Cu2Si in Immm by r2SCAN => cell volume per atom 12 Å3/atom
Pt7IrO15F in R3 by B3LYP => cell volume per atom 10 Å3/atom
T2-MgAl2C2 by r2SCAN => cell volume per atom 11 Å3/atom; vs measured: volume = 11.49 Å³/atom (298 K, diffraction)
Ca2V2O7 in P-1 by r²SCAN+rVV10 => cell volume per atom 13 Å3/atom
KAuIn2S4 in P-3m1 by r²SCAN+rVV10 => cell volume per atom 24 Å3/atom
Pb8Cr7OsO32 in P1 by r2SCAN => cell volume per atom 15 Å3/atom
BaPt8HgSi8 in P1 by r2SCAN => cell volume per atom 18 Å3/atom
W3Pt3C2 in P-6m2, ISPIN = 1 by r2SCAN => cell volume per atom 13 Å3/atom
NaTi2N3 in P-3m1 by r2SCAN => cell volume per atom 11 Å3/atom
La2AgPO2 in P63/mmc by r2SCAN => cell volume per atom 19 Å3/atom
Ca4In7RhO16 in Pm by r2SCAN => cell volume per atom 12 Å3/atom
CsTaAs2 in I-42d by r²SCAN+rVV10 => cell volume per atom 37 Å3/atom
GeTe in Pnma by r²SCAN+rVV10 => cell volume per atom 28 Å3/atom; vs measured: GeTe (Fm-3m): volume = 27.27 Å³/atom (diffraction)
Lu6Mg5Ge5O24 in I-42d by r2SCAN => cell volume per atom 11 Å3/atom
Zr2Ti2C3 in C2/m by r2SCAN => cell volume per atom 13 Å3/atom
CsPr3Ru6Ir2Si6As2 in P-4m2 by r2SCAN => cell volume per atom 19 Å3/atom
Al2GeTe in I-42d by HSE06+D3 => cell volume per atom 26 Å3/atom
Na3VSe4 in R3c by r²SCAN+rVV10 => cell volume per atom 24 Å3/atom
TaMo7Ge8Si8 in P4mm by r2SCAN => cell volume per atom 15 Å3/atom
TiPt2Zn in I4/mmm by r2SCAN => cell volume per atom 15 Å3/atom
GaGeH3CO3 in P-31c by r²SCAN+D4 => cell volume per atom 12 Å3/atom
GdBi11O12(SO3)6 in P1 by r2SCAN => cell volume per atom 14 Å3/atom
chalcopyrite CuInSe2 in I-42d by r2SCAN => cell volume per atom 25 Å3/atom; vs measured: volume = 24.26 Å³/atom (diffraction)
MoO3 in Pa-3 by r²SCAN+U => cell volume per atom 14 Å3/atom; vs measured: MoO3 (Pnma): volume = 12.69 Å³/atom (diffraction)
V14Ge7C8 in P-6m2 by r2SCAN => cell volume per atom 12 Å3/atom
Zn(OH)F in Pnma by r2SCAN => cell volume per atom 9 Å3/atom; vs measured: volume = 9.38 Å³/atom (diffraction)
MgNi3O4 in P6_3mc by r²SCAN+U => cell volume per atom 9 Å3/atom
LiBa2LuH4O2 in P4/mmm by r2SCAN => cell volume per atom 15 Å3/atom
PdAg2Se in Cmcm by r2SCAN => cell volume per atom 19 Å3/atom
Li2ZrN2 in P-3m1 by r²SCAN+D4 => cell volume per atom 10 Å3/atom
Ti15VSi8 in P-3m1 by r2SCAN => cell volume per atom 15 Å3/atom
BaSr3Al8 in Pmm2 by r2SCAN => cell volume per atom 26 Å3/atom